Computed values

| compound | symmetry | system | measured | theory | calculated band gap [eV] |
|---|---|---|---|---|---|
| monoclinic MgBePbSiAs₄ | C2, no. 5 | - | - | SOGGA11-X | 2.35 |
| tetragonal Al₂SbP | I4̄2d, no. 122 | at 0.5 GPa | - | DFT-HSE06 | 1.35 |
| calcio-olivine (dicalcium silicate) | - | - | - | sX-LDA | 5.48 |
| orthorhombic iodine | - | - | band gap = 1.3 eV | DD-PBE0 | 1.45 |